Formula, Symmetry, Case, Theory, Remark, Result, measured
cubic SrTiO3, -, "neutral antisite Ti on the Sr sublattice, 40-atom cell", r2SCAN+D3(BJ)-ATM, doubtful: the cell's symmetry or starting geometry may have kept it from a lower structure, calculated widest gap near the Fermi level 1.935 eV; calculated gap between filled and empty levels 0.172 eV, "undoped SrTiO3 (perovskite, Pm-3m): band gap 3.3 eV"
Nb5B2As, Fmmm, "neutral interstitial H atom, 32-atom cell, from the pure elements", hybrid DFT (HSE06), doubtful: it includes the strain energy of another functional's geometry, defect formation energy -0.59 eV, -
Rb3OI, P6_3/mmc, "neutral I vacancy, 30-atom cell, from the pure elements", MACE-MPA-0 (machine-learned potential), -, defect formation energy 3.58 eV, -
Ta3MoN4, P2/m, -, MACE-MPA-0 (machine-learned potential), -, volume 10.7 Å³/atom, -
Rh2NiZn3, P-3m1, -, DFT (r2SCAN), -, density of states within about 0.4 eV of the Fermi level 0.462 states/eV per atom, -
(11-20)-oriented ordered Cd0.5Zn0.5S0.75Se0.25 surface, R3m, 8.0 Å film, hybrid DFT (HSE06), -, electron affinity 3.74 eV, -
K4Na2AsBi, P-6m2, "Te substituting for As, 1 in 4", HSEsol, -, net spin moment of the cell 1 μB; largest spin moment on one atom 0.009 μB, -
delafossite YCuO2, R-3m, -, r2SCAN+rVV10, -, calculated widest gap near the Fermi level 2.880 eV; calculated gap between filled and empty levels 2.880 eV, YCuO2 (phase not stated): optical gap 3.5 eV
Mg4In3Ga2, C2/m, "neutral Mg-on-In antisite (next to 4 In and 8 Mg), 36-atom cell", DFT (r2SCAN), -, density of states within about 0.4 eV of the Fermi level 0.357 states/eV per atom, -
ordered In0.25Ga0.75Sb, Pmm2, "neutral antisite In on the Ga sublattice (site 1 of 2), 32-atom cell, from the pure elements", SCAN+rVV10, doubtful: it includes the strain energy of another functional's geometry, defect formation energy 0.00 eV, -
8H-SiC, -, "Zn-for-Si substitution (site 4 of 4), 3.12% Zn", GAM, "doubtful: the moment doesn't fit the electron count, so bands are partly filled on this k-mesh", net spin moment of the cell 0.625 μB; largest spin moment on one atom 0.076 μB, -
Ti9Al3CN2, P-3m1, -, DFT-PBEsol, -, volume 13.8 Å³/atom, -
BaZrO3, Imma, "Pb-for-Ba substitution, 1 in 8", DFT-PBEsol, -, lattice constant a 5.905 Å; lattice constant b 8.332 Å; lattice constant c 5.911 Å; mean distance from the doped site to its 12 nearest neighbours 2.980 Å; change in volume per atom -0.242 %, -
Hf3Te2, I4/mmm, "Mg-for-Hf substitution (13-fold site), 1 in 15", DFT (LDA), -, density of states within about 0.4 eV of the Fermi level 0.578 states/eV per atom, -
SrMgS2O8, R-3, "F substituting for O (3-fold site), 1 in 24", DFT-PBEsol, doubtful: the cell isn't fully relaxed, net spin moment of the cell 1 μB; largest spin moment on one atom 0.159 μB, -
Pb3Ga3Ge2SbO14, P321, "Cu substituting for Pb, 1 in 6", DFT (LDA), doubtful: it includes the strain energy of another functional's geometry, substitution energy 2.56 eV, -
A15 Ta3Au, Pm-3n, -, optB88-vdW, "doubtful: the average over energy may be far from the value at the Fermi level itself, and can even change the other way", density of states within about 0.4 eV of the Fermi level 1.120 states/eV per atom, -
(100)-oriented ScZrTe surface, P4/nmm, 12.2 Å film, HISS, -, work function 3.38 eV, -
(110)-oriented NbRuRhAl surface, P4mm, 6.3 Å film, hybrid DFT (HSE06), -, calculated band gap 0.00 eV, -
Ru6NiAl7, R-3, "Ge-for-Al substitution (next to 1 Ni and 7 Ru), 1 in 14", PET-OMat-S (machine-learned potential), -, substitution energy 0.43 eV, -
Mg3Zn2Sn, P4/mmm, -, PET-MAD-S 1.6 (machine-learned potential), -, energy of formation -0.08 eV/atom, -
SrAu2ZnSn, I-4m2, "Cu-for-Zn substitution, 1 in 5", DFT-PBEsol, -, substitution energy 0.46 eV, -
CsMg4Bi3, P4/mmm, -, HISS, -, calculated widest gap near the Fermi level 1.328 eV; calculated gap between filled and empty levels 1.328 eV, -
CaSb2F12, C2, -, SevenNet-l3i5+D3(BJ) (machine-learned potential), -, shear modulus (Hill average) 8.10 GPa; Young's modulus (Hill average) 20.37 GPa; Poisson's ratio (Hill average) 0.258, -